Computed values

Q: What does DFT-LDA give for trigonal PbRu₂O₆ (P3̄1m, No. 162) (using the PbMn₂O₆ cell parameters)?
A: The density of states N(E) averaged over approximately E_F ± 0.2 eV is 0.640 states/eV per atom.

Task: estimate the r2SCAN meta-GGA result for orthorhombic Y₂GeO₅ (Cmc2₁, No. 36).
Answer: frequency of the lowest Γ-point optical mode (negative values denote imaginary frequencies) 85.08 1/cm, mean electronic dielectric constant ε_∞ 3.736 and direction-averaged n(0) 1.933
Experimentally, Y2GeO5 (phase not stated) has a refractive index of 1.848.

Q: What does PET-OMAD-S (machine-learned potential) give for cubic CaMg₃Si₂ (Pn3̄m, No. 224)?
A: The K_0 is 46 GPa.

Task: estimate the HSE06 hybrid DFT result for orthorhombic CsRbTe₂ (Pmc2₁, No. 26) (+1% biaxial strain parallel to (001)).
Answer: lattice constant a 5.041 Å, lattice parameter b 6.266 Å, length of lattice vector c 11.35 Å, volumetric mass density 4.389 g/cm^3, average nearest-neighbor distance ⟨d_NN⟩ 3.284 Å and minimum distance from Rb to its nearest neighbors 3.694 Å

Task: estimate the r2SCAN meta-GGA result for cubic MgSr₂Zn (Fm3̄m, No. 225) (using the MgLa₂Zn cell parameters).
Answer: electrical resistivity at 300 K 29.2 μΩ·cm

Q: What does WC give for orthorhombic TiMo (Amm2, No. 38)?
A: The density of states N(E) averaged over approximately E_F ± 0.2 eV is 1.153 states/eV per atom.

Q: What does HSE06 hybrid DFT give for CuPt-ordered GaAlAs2 (R3m)?
A: The calculated energy gap is 1.75 eV.

Q: What does r2SCAN meta-GGA give for Mg3ZnSe4 (Amm2)?
A: The distance from selenium to the furthest atom in its first coordination sphere is 2.617 Å.

Q: What does rVV10 give for Li3Tl (Fm-3m) (at 4.5 GPa) (remark: without LO-TO splitting)?
A: The highest optical phonon frequency at Γ is 387 1/cm.

Q: What does DFT-LDA give for tetragonal Ba₂GeO₄ (I4/mmm, No. 139)?
A: The calculated direct band gap is 3.172 eV.

Q: What does r2SCAN meta-GGA give for NbMoPd (P4/nmm) (-2% biaxial strain in the (001) plane)?
A: The volume per atom is 15.9 Å³/atom.

Q: What does DFT (PBEsol) give for Au2CuIn2Sn (R3m)?
A: The lattice constant a is 4.465 Å, the length of lattice vector c is 22.48 Å, the volumetric mass density is 10.34 g/cm^3 and the average nearest-neighbor distance ⟨d_NN⟩ is 2.706 Å.

Q: What does MACE-MPA-0 (machine-learned potential) give for trigonal BaSr₂ZrAl₂O₉ (P3̄m1, No. 164)?
A: The θ_D from the mean sound velocity is 509.7 K.

Q: What does WC give for trigonal AuGeAs (P3m1, No. 156)?
A: The frequency of the lowest Γ-point optical mode (negative values denote imaginary frequencies) is 111.6 1/cm.

Q: What does HSE06 hybrid DFT give for tetragonal SrC₂ (I4/mmm, No. 139) (-1.5% biaxial strain parallel to (001))?
A: The volume per atom is 18.6 Å³/atom.
When unstrained SrC2 (I4/mmm) is measured, the volume is 19.09 Å³/atom (diffraction).

Task: estimate the r2SCAN meta-GGA result for TiNb2CN2 (I4/mmm).
Answer: formation energy -1.24 eV atom⁻¹

Task: estimate the rev-vdW-DF2 result for trigonal TiWSSe₃ (P3m1, No. 156).
Answer: volume per atom 20.7 Å³/atom

Task: estimate the HSE06 hybrid DFT result for ZnGeO3 (Amm2) (+3% uniaxial strain along [010], other dimensions held).
Answer: calculated energy gap 3.22 eV

Q: What does HSE06 hybrid DFT give for tetragonal Mg₂CuAlSe₄ (I4̄2m, No. 121) (+3% biaxial strain parallel to (100))?
A: The frequency of the lowest Γ-point optical mode (negative values denote imaginary frequencies) is 69.03 1/cm.

Task: estimate the mBEEF result for hexagonal LiAlS₂ (P6₃/mmc, No. 194).
Answer: CBM effective mass 0.50 m₀

Q: What does DFT (PBEsol) give for tetragonal Ta₂Pb (I4/mmm, No. 139) (-3.6% biaxial strain parallel to (110))?
A: The calculated energy gap is 0.00 eV.

Task: estimate the RS-DDH+SOC result for monoclinic Ag₂PbO₂ (C2/c, No. 15).
Answer: calculated energy gap 1.99 eV

Task: estimate the r²SCAN+SOC result for tetragonal Ca₄La₄IrRu (I4/mmm, No. 139) (-0.5% biaxial strain parallel to (001)).
Answer: calculated energy gap 0.00 eV

Q: What does LAK give for orthorhombic PbCdSn₂Se₄ (Pmmm, No. 47) (applied [100]–[010] shear of +2.25%)?
A: The strain energy per atom is 0.801 meV/atom and the shearing stress (τ) is 0.395 GPa.